When Mg3Y2Lu2Co2 (space group C2/m) (C2/m order with 42% unlike pairs) is calculated with GGA-PBEsol, the density of states within about 0.4 eV of the Fermi energy is 0.898 states/eV per atom and the energy per atom referenced to the P2/m atomic arrangement is -6.413 meV atom⁻¹.
When HfFe6Ge6 (space group P6/mmm) (-2.4% biaxial strain in the (10-10) plane, other dimensions held) is calculated with SCAN, the density of states within about 0.4 eV of the Fermi energy is 0.548 states/eV per atom, the spin polarization near EF is -13.81 % and the maximum site-projected spin moment is 2.134 μ_B. Measurements on unstrained HfFe6Ge6 (P6/mmm) find an ordered moment of 1.9 μB (for Fe, powder neutron diffraction at low temperature).
We ran optB86b-vdW on Zn4Ag4Bi3Sb (space group I4mm) and found that its density of states within about 0.4 eV of the Fermi energy is 0.359 states/eV per atom.
We ran HSE on Nb3SnTe6 (space group P6_322) and found that its density of states within about 0.4 eV of the Fermi energy is 0.386 states/eV per atom.
We ran rVV10 on C10H4Bi2S2 (space group P2_1/c) (+2% biaxial strain in the (001) plane, other dimensions held) and found that its density of states within about 0.4 eV of the Fermi energy is 0.115 states/eV per atom, its strain energy is 2.307 meV atom⁻¹ and its mean in-plane stress (negative in compression) is 1.224 GPa.
We ran r²SCAN on ReWCr10 (space group P-1) (+3% biaxial strain in the (001) plane, other dimensions held) and found that its density of states within about 0.4 eV of the Fermi energy is 0.808 states/eV per atom and its mean in-plane stress (negative in compression) is 17.43 GPa.
When Co3Ag4Cu5 (space group P3m1) is calculated with TM, the density of states within about 0.4 eV of the Fermi energy is 0.536 states/eV per atom, the spin polarization near EF is -43.41 % and the maximum site-projected spin moment is 1.853 μ_B.
When HfTiIr4Zn2 (space group I-4m2) (-0.8% biaxial strain in the (001) plane) is calculated with GAM, the density of states within about 0.4 eV of the Fermi energy is 0.363 states/eV per atom.
When PtMn (space group P4/mmm) (+2.25% uniaxial strain along [100], other dimensions held) is calculated with GGA-PBEsol (remark: doubtful: the run may have ended in a false, metastable or unconverged electronic or spin state), the density of states within about 0.4 eV of the Fermi energy is 0.608 states/eV per atom and the maximum site-projected spin moment is 3.579 μ_B. Measurements on unstrained PtMn (P4/mmm) find an ordered moment of 4.3 μB (for Mn, neutron diffraction).
When Y8C2BiPb3 (space group Amm2) is calculated with HSE, the density of states within about 0.4 eV of the Fermi energy is 0.390 states/eV per atom.
We ran LDA on Nb3MoCu2Al6 (space group P3m1) and found that its density of states within about 0.4 eV of the Fermi energy is 0.355 states/eV per atom.
When ZrMnPt2 (space group I-4m2) (spins parallel) is calculated with HLE17, the density of states within about 0.4 eV of the Fermi energy is 0.545 states/eV per atom, the spin polarization near EF is -44.62 % and the maximum site-projected spin moment is 4.003 μ_B.